Compound	Space group	System	Functional	Remark	Result	measured
HgCdSe2	-	(11-20) film, about 9 Å thick, with S for the outermost Se	PBE	doubtful	CBM depth below vacuum 4.58 eV	-
SiSeS	Pban	-	PBE+D3(BJ)	-	cell length a 5.690 Å; b-axis length 9.523 Å; unit-cell parameter c 11.36 Å	-
(001)-oriented PtSiS surface	P213	11.7 Å slab	r2SCAN	doubtful: it includes the strain energy of another functional's geometry	surface formation energy 1.23 J/m²	-
Cd2ZnS3	C2	-	HSE06@PBE	-	calculated energy gap 2.36 eV	-
(11-20)-oriented MgCdZnO3 surface	P3m1	9.4 Å slab	SevenNet-0 (machine-learned potential)	-	surface formation energy 1.21 J/m²	-
boron nitride (BN)	Fmm2	neutral vacancy on the B sublattice, supercell size: 24 atoms	LDA	doubtful: the moment doesn't fit the electron count, so bands are partly filled on this k-mesh	calculated largest gap near EF 2.446 eV; calculated energy gap between occupied and unoccupied states 0.000 eV	undoped BN (hexagonal, P63/mmc): band gap = 5.8 eV (direct)
elemental silicon (Si)	C2/m	(110) surface plane, 10.2 Å slab, dangling bonds saturated with H	r2SCAN	-	ionization energy 5.02 eV	-
ReMoW2S8	-	neutral vacancy on the S sublattice (next to 1 Mo, 1 Re and 1 W) in a sheet, supercell size: 36 atoms	PBEsol	-	work function 4.26 eV	-
NbWS4	Pmma	2D form, 1 layer thick	r2SCAN+D3(BJ)	-	DOS near EF (about ±0.2 eV) 0.404 states/eV per atom	-
(110)-oriented zinc blende ZnS surface	F-43m	7.6 Å slab	r2SCAN	-	CBM depth below vacuum 3.31 eV	electron affinity = 3.8 eV ((110) face, photoemission ionisation energy minus band gap)
(100)-oriented CoPtGe2 surface	Pmn21	7.2 Å slab	r2SCAN+rVV10	doubtful: it includes the strain energy of another functional's geometry	surface formation energy 1.90 J/m²	-
(100)-oriented ordered InP0.8As0.2 surface	I-4m2	8.5 Å slab	r2SCAN	-	calculated energy gap 1.40 eV	-
(100)-oriented AlPb surface	C2/m	21.1 Å slab	PBEsol	-	surface formation energy 0.52 J/m²	-
zinc monoxide (ZnO)	P42/mnm	(110) surface plane, 9.8 Å slab	PBEsol	-	CBM depth below vacuum 4.80 eV	ZnO (P63mc): electron affinity = 4.42 eV (photoemission ionisation energy minus band gap)
NbSnS4	P3m1	neutral S self-interstitial, supercell size: 24 atoms	LDA	-	DOS near EF (about ±0.4 eV) 0.281 states/eV per atom	-
lanthanum oxide fluoride (LaOF)	F-43m	(110) surface plane, 6.1 Å slab	PBE	-	surface formation energy 0.72 J/m²	-
TiMoSe4	P-6m2	I atom occupying a Se lattice site (next to 3 Mo), substituted fraction x = 1/16	PBE+D3(BJ)	-	substitution energy 0.59 eV	-
CoNiSi2	Pmm2	Zn atom occupying a Ni lattice site, 12.5% Zn doping	PBE	-	cell length a 2.964 Å; b-axis length 3.305 Å; unit-cell parameter c 4.742 Å; doped-site bond distance d_avg, averaged over the 6 nearest neighbours 2.507 Å; relative change in volume per atom 1.377 %	-
NaZnH3	Pm-3m	-	PBEsol	-	DOS near EF (about ±0.4 eV) 0.068 states/eV per atom	-
(11-20)-oriented GeSb2Se4 surface	R-3m	5.7 Å slab	r2SCAN	doubtful: the cell's symmetry or starting geometry may have kept it from a lower structure	work function 5.26 eV	-
stishovite (silicon(IV) oxide)	-	-	HSEsol	-	calculated largest gap near EF 7.455 eV; calculated energy gap between occupied and unoccupied states 7.455 eV	optical gap = 8.75 eV (single crystal, 290 K, optical absorption threshold)
Bi2FeAlO6	R3	Pb atom occupying a Bi lattice site (site 2 of 2), substituted fraction x = 1/8	PBEsol	not the ground state	net μ_spin per cell 19 μ_B; maximum atom-resolved spin moment 3.937 μ_B	-
V2CN	P4/mmm	(110) surface, 8.3 Å film	MACE-MPA-0 (machine-learned potential)	-	surface formation energy 1.07 J/m²	-
B2NP	R3m	(11-20) surface, 10.2 Å film	PBE	-	surface formation energy 0.36 J/m²	-
ordered Hf0.75Ti0.25O2	Immm	-	PBEsol	-	ΔEf -3.49 eV atom⁻¹	-
(110)-oriented AuLiGa surface	F-43m	19.1 Å slab	PBE+D3(BJ)	-	DOS near EF (about ±0.2 eV) 0.388 states/eV per atom	-
Sn3Se2S4	P-1	-	LDA	doubtful: it includes the strain energy of another functional's geometry	ΔEf -0.46 eV atom⁻¹	-
HfZrCN	P4/mmm	neutral vacancy on the Hf sublattice, 32-atom supercell, referenced to the pure elements	PBE	doubtful: it includes the strain energy of another functional's geometry	E_f 4.54 eV	-
LiInTi2O6	R3	neutral Ti vacancy (site 1 of 2), 40-atom cell, from the pure elements	PBEsol	-	E_f 15.08 eV	-
alpha-quartz germanium(IV) oxide	P3221	-	rigid-ion Morse (force field)	-	volume per atom 16.6 Å^3/atom	volume = 13.53 Å³/atom (diffraction)
zircon thorium orthogermanate	-	Ta atom occupying a Th lattice site, substituted fraction x = 1/6	PBEsol	doubtful: differences from other cells or methods may come from unequal k-meshes, smearings or other settings	maximum atom-resolved spin moment 0.449 μ_B	-
Ti2NbRu3	Cmmm	-	PW91	doubtful	DOS near EF (about ±0.4 eV) 0.621 states/eV per atom	-